Calculated properties

GFN1-xTB (tight binding) predicts that aluminum arsenide (AlAs) [Pa3̄] has a bulk modulus K of 67 GPa. As measured, AlAs (F-43m) has a bulk modulus of 75.3 GPa.

MACE-MPA-0 (machine-learned potential) predicts that HgMn₄O₈ [C2/m] (remark: doubtful) has a bulk modulus K of 51 GPa.

PET-OMat-S (machine-learned potential) gives Tl₂CaSi₂ [P4mm] a bulk modulus K of 37 GPa.

r²SCAN gives InSc₂Y₃As₆ [P3m1] a bulk modulus K of 83 GPa.

SevenNet-0 (machine-learned potential) predicts that PdCoSi₂ [P2₁] has a bulk modulus K of 181 GPa.

PBEsol predicts that niobium mononitride (NbN) [I4₁md] has a bulk modulus K of 339 GPa. Experimentally, NbN (hexagonal epsilon-NbN, P63/mmc) has a bulk modulus of 373.3 GPa (ceramic, 300 K, ultrasonic interferometry).

rigid-ion Morse (force field) predicts that cristobalite silicon dioxide [P4₁2₁2] has a bulk modulus K of 17 GPa. As measured, SiO2 (P41212) has a bulk modulus of 11.5 GPa (α-cristobalite (cristobalite I)).

PBE gives NiTiF6 [Fm-3m] a bulk modulus K of 89 GPa.

rigid-ion Morse (force field) predicts that SnGeSi₂O₈ [C2] has a bulk modulus K of 5 GPa.

PBE gives Bi₅GaIn₄ [I4̄m2] a bulk modulus K of 31 GPa.

MACE-MPA-0 (machine-learned potential) gives Pb₃Na [P4/mmm] (remark: doubtful) a bulk modulus K of 33 GPa.

MACE-MPA-0 (machine-learned potential) gives MnGeO₄ [Cmmm] a bulk modulus K of 181 GPa.

PBEsol gives CaF2-type nickel disilicide a bulk modulus K of 158 GPa.

PET-MAD-S 1.6 (machine-learned potential) predicts that Al₆GaPAs₆ [Cm] has a bulk modulus K of 69 GPa.

PET-OMat-S (machine-learned potential) gives Sn2Si4CGe5 [P3m1] a bulk modulus K of 64 GPa.

PBE predicts that CuAu-ordered Ga2AsSb [P-4m2] has a bulk modulus K of 51 GPa.